Simulation summary

r2SCAN meta-GGA predicts that K2Er4Cu4S9 (C2/m) has a V/N of 21 Å^3/atom.
r2SCAN+rVV10 predicts that C4H12Cl4Se2Te (P21/c) has a V/N of 14 Å^3/atom. Measurements on C4H12Cl4Se2Te (P21/c) find a volume of 14.16 Å³/atom (100 K, diffraction).
r2SCAN meta-GGA predicts that La2NiPdAs2 (P-6m2) has a V/N of 22 Å^3/atom.
r2SCAN+rVV10 gives C28H22CuN8O6 (P-1) a V/N of 9 Å^3/atom.
r2SCAN meta-GGA predicts that La2AuIn7 (P4mm) has a V/N of 27 Å^3/atom.
r2SCAN+U gives Li2FeOsO6 (R3) a V/N of 10 Å^3/atom.
r2SCAN meta-GGA gives Y4Pt3Au (Pmm2) a V/N of 23 Å^3/atom.
r2SCAN meta-GGA predicts that CrCoIr2 (Pmm2) has a V/N of 13 Å^3/atom.
r2SCAN meta-GGA gives Rh2PdZn4 (I4/mmm) a V/N of 15 Å^3/atom.
r2SCAN meta-GGA gives BaLaRh2In4 (Amm2) a V/N of 24 Å^3/atom.
r2SCAN meta-GGA gives Ca2Au9Bi (R-3m) a V/N of 21 Å^3/atom.
r2SCAN meta-GGA gives Zr2V3Co (Amm2) a V/N of 16 Å^3/atom.
r2SCAN+rVV10 gives Cs2NiP2 (Cmcm) a V/N of 29 Å^3/atom.
r2SCAN+rVV10 gives Na2UHf2Te6 (C2/m) a V/N of 31 Å^3/atom.
r2SCAN+rVV10 gives HgIn2NpBr6 (R3) a V/N of 39 Å^3/atom.
r2SCAN meta-GGA gives HoNiIn (P-62m) a V/N of 20 Å^3/atom.